First-principles data

With PBEsol, we obtain for VCo2Sn (Fm-3m) a volume per atom of 13.1 Å³/atom. As measured, it has a volume of 13.37 Å³/atom (diffraction).
With r²SCAN+rVV10+SOC, we obtain for NiOBr (Pmmn) a N(E) within ~0.2 eV of E$_F$ of 0.344 states/eV per atom, a highest spin moment of any atom of 0.995 μB and a magnitude of the largest atomic orbital magnetic moment of 0.048 μB.
With HSEsol, we obtain for MnP-type NiSi (Pnma) (+1.8% shear strain between [001] and [100]) a N(E) within ~0.2 eV of E$_F$ of 0.185 states/eV per atom.
Calculations on the tin arsenide Sn$_3$As$_4$ (P$\bar{4}$3m) (external pressure of 2 GPa) with MS2 yield a volume per atom of 26.0 Å³/atom.
With MACE-MPA-0 (machine-learned potential), we obtain for Gd2CuO4 (I4/mmm) a volume per atom of 13.0 Å³/atom. Experiment gives it a volume of 12.75 Å³/atom (diffraction).
Calculations on Mg$_6$Si$_2$NF (Fm$\bar{3}$m) (+0.8% biaxial strain parallel to (111)) with BLYP yield a volume per atom of 16.8 Å³/atom.
Calculations on Mg$_2$SiO$_4$ (P$\bar{3}$m1) with PBEsol yield a formation energy from the elements of -2.87 eV atom⁻¹. In experiments on Mg2SiO4 (forsterite, Pnma), the formation enthalpy is -2171.8 kJ/mol (298.15 K).
Calculations on In$_3$LiP$_2$Te$_2$ (P$\bar{4}$m2) with r²SCAN yield an effective mass of electrons of 0.12 m_0.
With MACE-MPA-0 (machine-learned potential), we obtain for intermetallic YCo$_2$NiGa$_4$ (R$\bar{3}$m) a lowest optical phonon frequency at Γ (imaginary shown as negative) of 88.55 1/cm.
With r²SCAN+rVV10, we obtain for alpha-Bi2SeO5 (Aem2) a volume per atom of 15.7 Å³/atom. When it is measured, the volume is 15.91 Å³/atom (293 K, diffraction).
Calculations on the hafnium titanium chromium nitride Hf$_2$TiCrN$_4$ (Pmm2) with r²SCAN yield a computed energy gap of 0.00 eV.
With LDA, we obtain for intermetallic W$_2$FePt$_9$ (P4/mmm) a N(E) within ~0.4 eV of E$_F$ of 1.125 states/eV per atom, a spin polarization P close to the Fermi level of -32.18 % and a highest spin moment of any atom of 3.107 μB.